Simulation summary

Crystal & Symmetry & System & Theory & Remark & Result & lab value \\
\hline
InGaSnF6 & P3m1 & - & r²SCAN and r²SCAN+rVV10 & has imaginary modes & clamped-ion dielectric permittivity ε(∞) 3.16; RI 1.78; refractive index anisotropy (Δn) 0.072; reflectivity below the band gap 0.078; high-frequency polarizability α∞ 14.0 Å³ per formula unit; ωLO,max 561 1/cm & - \\
monoclinic NbTe2 & C2/m & - & r²SCAN+rVV10 & without LO-TO splitting & highest optical phonon frequency at Γ 269 1/cm & highest zone-centre phonon = 254.1 cm⁻¹ (monoclinic distorted 1T, Raman spectroscopy) \\
orthorhombic GeS & Pnma & at 300 K & r²SCAN+rVV10 & - & phononic part of the thermal conductivity for heat flow along the crystallographic a axis 1.9 W/m·K; lattice thermal conductivity along the b axis 11 W/m·K; lattice thermal conductivity κl in the c direction 4.2 W/m·K & thermal conductivity = 2 W/(m K) (single crystal, 298 K, approximate) \\
orthorhombic CaCuSSe2Y & Cmcm & valence-band holes & r²SCAN + SOC & - & largest ratio of power factor to scattering time at room temperature with a thermopower of at least 100 μV/K in magnitude 6.9 ×10¹⁰ W/(m K² s) & - \\
hexagonal CuGeTm & P63/mmc & - & HSE06 hybrid DFT & - & σ/τ (undoped, 300 K) 190 ×10¹⁸ per Ω m s; σ/τ (undoped, 600 K) 190 ×10¹⁸ per Ω m s; σ/τ (undoped, 900 K) 190 ×10¹⁸ per Ω m s & - \\
Ag2SiS3 & P21/c & - & r2SCAN meta-GGA & - & ωLO,max 592 1/cm & - \\
Ba2CaMgAl2F14 & C2/c & - & r2SCAN meta-GGA & - & static relative permittivity 8.9 & - \\
beta-Al2Ca3N4 & - & - & r2SCAN meta-GGA & - & specific heat cv at 298 K 0.728 kJ/(kg K) & - \\